r²SCAN+rVV10 run on monoclinic Rb3AlO3 in C2/m finished: volume = 19.0 Å³ per atom
PBE+U run on monoclinic Mg5CoO6 in C2/m finished: net moment = 0.00 μB per atom
HSEsol run on tetragonal Sr2MgO2I2 in I4/mmm finished: volume = 23.3 Å³ per atom
DFT-r2SCAN run on BaCaTi2O6 in Fm-3m finished: density = 5.06 g/cm³, energy above competing phases = 57 meV/atom, cohesive energy = 6.42 eV/atom
DFT-r2SCAN run on trigonal FeNi3Al2 in P-3m1 finished: largest atomic moment = 3.06 μB, magnetisation = 0.00 T, size of the spin polarisation at Fermi level = 0.0 %, lead of parallel spins over the best other order = -43 meV per magnetic atom
DFT-r2SCAN run on monoclinic La3Ir9Pb2B4 in C2/m, NSP calculation finished: shear modulus = 43 GPa, Young's modulus = 119 GPa
DFT-r2SCAN run on MgNbAu2Sn2 in I-42d finished: energy of formation = -0.19 eV per atom
DFT-r2SCAN run on trigonal Cs3Lu2Cl9 in P-3m1 finished: density = 3.96 g/cm³, energy above competing phases = 15 meV/atom, cohesive energy = 4.12 eV/atom
DFT-PBEsol run on orthorhombic Zr3RhO in Cmcm finished: density = 7.99 g/cm³, states at Fermi level = 0.49 per eV per atom
DFT-HSE06 run on LiCaAs in Pnma finished: calculated band gap = 1.79 eV
r²SCAN+U run on triclinic Rb3Co2O5 in P1 (remark: the magnetic order is undecided) finished: largest atomic moment = 2.87 μB, magnetisation = 0.05 T, lead of parallel spins over the best other order = -276 meV per magnetic atom
DFT-PBE run on rhombohedral K3SbS3 (potassium thioantimonite) in R3c finished: density = 2.52 g/cm³, energy above competing phases = 18 meV/atom, cohesive energy = 3.05 eV/atom
DFT-PBE run on tetragonal BaLa2CoO5 in I4/mcm finished: volume = 15.5 Å³ per atom
DFT-PBE run on tetragonal Y3As2 in P4/mbm finished: net moment = 0.00 μB per atom
DFT-r2SCAN run on stannite-type copper cobalt tin selenide finished: shear modulus = 27 GPa, Young's modulus = 71 GPa [measured: Young's modulus 60.2 GPa (polycrystal, 97% dense, from ultrasonic speeds of sound)]
DFT-r2SCAN run on monoclinic NaAgF4 in C2/m finished: density = 4.24 g/cm³, energy above competing phases = 18 meV/atom, cohesive energy = 3.12 eV/atom [measured: NaAgF4 (KBrF4 type, I4/mcm): density 4.23 g/cm³ (powder, X-ray density)]
DFT-r2SCAN run on WNiSi in Imma finished: net moment = 0.00 μB per atom
r²SCAN+rVV10 run on monoclinic PtIBr in Cm finished: volume = 30.1 Å³ per atom
DFT-PBE run on Li2CuSb in F-43m finished: volume = 15.9 Å³ per atom
DFT-HSE06 run on Rb2Ti6O13 in C2/m finished: calculated band gap = 4.41 eV
DFT-r2SCAN run on RhSi in P4/mmm finished: net moment = 0.00 μB per atom
r²SCAN0 run on tetragonal CsCaCl3 (cesium calcium chloride) in I4/mcm finished: volume = 31.6 Å³ per atom
DFT-r2SCAN run on rhombohedral GeSiP2 in R3m, gap: HSE06, wavelength: 589, thickness: 500 finished: calculated Kane energy of the transition across the least direct gap = 0.45 eV
DFT-PBE run on hexagonal NaSnAs in P63mc finished: calculated band gap = 0.22 eV [measured: band gap 0.65 eV (powder, diffuse reflectance)]
DFT-HSE06 run on cubic NaBeP in P213 finished: calculated band gap = 2.09 eV
DFT-HSE06 run on CsCu3S2 in P-3m1 finished: calculated least direct gap = 3.18 eV, density = 3.71 g/cm³, energy above competing phases = -65 meV/atom
r²SCAN+rVV10 run on monoclinic HgPtO2 in C2/m finished: net moment = 0.00 μB per atom
DFT-r2SCAN run on RbTaF6 in Fm-3m finished: density = 3.00 g/cm³, energy above competing phases = 27 meV/atom, cohesive energy = 5.24 eV/atom
DFT-r2SCAN run on hexagonal Ta2VOs3 in P63/mmc finished: density = 17.57 g/cm³, energy above competing phases = 112 meV/atom, cohesive energy = 7.75 eV/atom, states at Fermi level = 1.09 per eV per atom
DFT-r2SCAN run on orthorhombic V3O5(OH) in Pmn21 finished: density = 4.54 g/cm³, energy above competing phases = 20 meV/atom, cohesive energy = 5.75 eV/atom, states at Fermi level = 0.15 per eV per atom
DFT-PBE run on AgInI4 in R3 finished: volume = 56.4 Å³ per atom
r²SCAN+rVV10 run on tetragonal AgInI2 in I4/mcm finished: calculated band gap = 0.85 eV